We ran DFT (LDA) on KBe2BO3Cl2 (space group R32) and found that its calculated min. direct gap is 5.379 eV.
When ordered WS1.25Se0.75 (space group Cm) (Cm ordering, 25% unlike pairs) is calculated with DFT (r2SCAN), the calculated min. direct gap is 1.509 eV.
We ran B3LYP on anatase (titanium dioxide) (-0.8% isotropic strain within the (100) plane) and found that its calculated min. direct gap is 4.147 eV. When unstrained TiO2 (anatase, I41/amd) is measured, the smallest direct gap is 3.5 eV.
We ran GW (G0W0@PBE) on wurtzite gallium arsenide and found that its calculated min. direct gap is 0.954 eV. Measurements on GaAs (zincblende, F-43m) find a band gap of 1.42 eV (300 K, spectroscopic ellipsometry).